Within GGA-PBEsol, Al2Pt2LaMg (space group P-3m1, trigonal) is found to have a formation energy from the elements of -0.92 eV atom⁻¹.

Cd3MgSe3Te (space group Pmm2, orthorhombic) ((001) in-plane biaxial strain of +1%, no out-of-plane cell relaxation) was studied in r²SCAN, where its avg. NN distance r_NN equals 2.835 Å, its shortest Cd–neighbor distance in the first coordination shell equals 2.846 Å and its distance from cadmium to the furthest atom in its first coordination sphere equals 3.002 Å.

InCuAu2Co (space group P3m1, trigonal) was studied in r²SCAN, where its density of states N(E) averaged over approximately E_F ± 0.2 eV equals 0.443 states/eV per atom, its spin polarization ratio near the Fermi energy equals -30.77 % and its maximum local spin moment equals 1.882 μB.

Within BEEF-vdW, YSc4Ir5 (space group P4/mmm) (+0.8% biaxial strain in the (001) plane) is found to have a volume per atom of 17.7 A^3/atom.

Within HSE06+D3(BJ), Ta2PtS2Se4 (space group P3m1, trigonal) is found to have a density of states N(E) averaged over approximately E_F ± 0.2 eV of 0.440 states/eV per atom.

Within PBEsol+DMFT, LaNi (space group Cmcm) is found to have a largest lasting magnetic moment of any d shell in the paramagnetic regime of 0.041 μB, a largest instantaneous d-electron local moment of 1.008 μB and a quasi-particle mass in units of the bare band mass of 1.131.

full-Heusler SnNi2Hf (space group Fm-3m, cubic) was studied in r²SCAN, where its volume per atom equals 15.1 A^3/atom. In the lab, SnNi2Hf (Fm-3m) shows a volume of 15.19 Å³/atom (diffraction).

Ag2BeF4 (space group I-42m, tetragonal) was studied in HSE, where its calculated E_g equals 3.33 eV.

Cr4Ge2CN (space group P-3m1, trigonal) (FM ordering) was studied in GGA-PBEsol, where its density of states N(E) averaged over approximately E_F ± 0.4 eV equals 0.964 states/eV per atom, its spin polarization ratio near the Fermi energy equals 2.40 % and its maximum local spin moment equals 0.328 μB.

Within HSE06+D3, C24H20Si (space group P-42_1c, tetragonal) (under biaxial strain of +0.5% in the (110) plane) is found to have a strain along the (110) plane normal of -1.317 %.

Within r²SCAN+rVV10, GaAlCr4 (space group P4/nmm, tetragonal) (remark: doubtful: the cells may be in different spin or electronic states, so their differences needn't come from the stated change) is found to have a density of states N(E) averaged over approximately E_F ± 0.4 eV of 0.714 states/eV per atom.

Within r²SCAN, Al7Sb5As2 (space group R3m) is found to have a formation energy from the elements of -0.33 eV atom⁻¹.

Within r²SCAN, Cu3Zr5 (space group P4/mmm, tetragonal) is found to have a volume per atom of 18.8 A^3/atom.

AlAu2BO4 (space group I-4, tetragonal) was studied in r²SCAN, where its volume per atom equals 11.1 A^3/atom.

Within vdW-DF-cx, Ti3HfSi4 (space group Pmmm, orthorhombic) (-2% uniaxial strain parallel to [100]) is found to have a density of states N(E) averaged over approximately E_F ± 0.2 eV of 0.579 states/eV per atom.

Within rVV10, palladium monoselenide (space group P6_3mc, hexagonal) is found to have a density of states N(E) averaged over approximately E_F ± 0.2 eV of 0.935 states/eV per atom, a mean magnitude of the group velocity on the Fermi surface of 4.407 10⁵ m/s and a structural energy difference relative to the R-3m form of 132.8 meV per atom.